Simulation summary

Zr2Co2Ga [Immm] by r²SCAN → mean atomic volume 16.0 Å^3/atom
ordered Cd0.8Zn0.2O [I-4, No. 82] by r²SCAN → mean atomic volume 15.3 Å^3/atom
Cu2Ta4O11 [C2/c, No. 15] by r²SCAN → mean atomic volume 12.3 Å^3/atom
LiCa3RuO6 [R-3c, No. 167] by r²SCAN → mean atomic volume 11.9 Å^3/atom
BaZnO2 [P3121, No. 152] by r2SCAN+rVV10 → mean atomic volume 16.6 Å^3/atom [experiment: volume 17.00 Å³/atom (diffraction)]
ThSbTe [P4/nmm] by r²SCAN → mean atomic volume 30.3 Å^3/atom
Ca3Al2Si3O12 [Ia-3d, No. 230] by HSE → mean atomic volume 10.4 Å^3/atom [experiment: volume 10.39 Å³/atom (293 K, diffraction)]
Sc3Mg2Pd3 [P63/mcm, No. 193] by r²SCAN → mean atomic volume 18.8 Å^3/atom
rocksalt SrO by r2SCAN+rVV10 → mean atomic volume 17.0 Å^3/atom [experiment: volume 17.01 Å³/atom (diffraction)]
BaAg2GeS4 [I-42m, No. 121] by r2SCAN+rVV10 → mean atomic volume 23.2 Å^3/atom [experiment: volume 23.36 Å³/atom (diffraction)]
Nb2Se2S [P21/m] by r²SCAN → mean atomic volume 20.0 Å^3/atom
trirutile-type MgTa2O6 by r2SCANh → mean atomic volume 11.3 Å^3/atom [experiment: volume 11.38 Å³/atom (diffraction)]
Ag3InGa2Se6 [I-4, No. 82] by r²SCAN → mean atomic volume 25.9 Å^3/atom
GeSiO4 [P3121] by r²SCAN → mean atomic volume 13.1 Å^3/atom
CdGaSbTe [Pmn21, No. 31] by r²SCAN → mean atomic volume 31.8 Å^3/atom
AlGeO3 [C2/m] by r²SCAN → mean atomic volume 10.6 Å^3/atom